Formula	Symmetry	lab value	Method	Cell volume per atom [Å^3/atom]
CaPtGeSi2	I4mm	-	DFT (PBEsol)	18.1
Hf2TiNi	P4/mmm	-	r2SCAN meta-GGA	17.5
In5SbP2S3	Pmm2	-	DFT (PBEsol)	27.9
SrZrSbAsO8	Cm	-	DFT-LDA	14.6
InGaV2O8	P2	-	PET-MAD-S 1.6+D3(BJ) (machine-learned potential)	10.2
Pt3B2	R-3c	-	PET-OMAD-S (machine-learned potential)	12.1
Pb2SnSSe2	P-3m1	-	r2SCAN meta-GGA	27.8
Ag3ZnAl6	P-3m1	-	PET-OMAD-S (machine-learned potential)	16.0
PtSSe	C2/m	-	rVV10	20.6
Ca2WO5	C2	-	MACE-MPA-0 (machine-learned potential)	15.5
MgPdGa	Pnma	-	r2SCAN meta-GGA	16.4
Cd5S2Se3	I-4m2	-	r2SCAN meta-GGA	27.4
Na2Li2SrP2	R-3m	-	r2SCAN meta-GGA	20.9
La4Bi2AsN2	C2/m	-	r2SCAN meta-GGA	31.4
Ti3AlN	R-3m	-	PET-OMat-S (machine-learned potential)	14.1
CsHgTlCl6	P312	-	r2SCAN meta-GGA	35.5
Sn5GeSe12	C2	-	PET-OMat-S+D3(BJ) (machine-learned potential)	33.1
Hf3Ni2Zn	P4/mmm	-	PET-OMat-S (machine-learned potential)	16.6
NiBiSe	P213	-	r2SCAN meta-GGA	20.0
CdMgZn3O5	P1	-	r2SCAN meta-GGA	12.6
PtSeO3	P21/m	-	rev-vdW-DF2	14.8
W3SeS4Te	Cm	-	HSE06+D3	19.8
CoPt3Al4	Im-3m	-	EAM (force field)	14.5
Hg2GeSiP4	I-4	-	DFT-LDA	21.1
ZrIBr	Cm	-	DFT-LDA	27.2
Sr2Ag2ZrS5	C2/m	-	DFT (PBEsol)	21.7
Co3Si3Ge	Cm	-	SevenNet-0 (machine-learned potential)	13.0
HgPbTe2	P4/mmm	-	DFT-LDA	29.4
R-Nb2O5	-	volume = 14.64 Å³/atom (diffraction)	MACE-MPA-0 (machine-learned potential)	14.7
Mg3CdZn2Te3S3	Pm	-	MACE-MPA-0 (machine-learned potential)	27.8
BaCa4Te3Se2	Cm	-	r2SCAN meta-GGA	32.0
Y2Au2Pb	P42/mnm	-	r2SCAN meta-GGA	23.9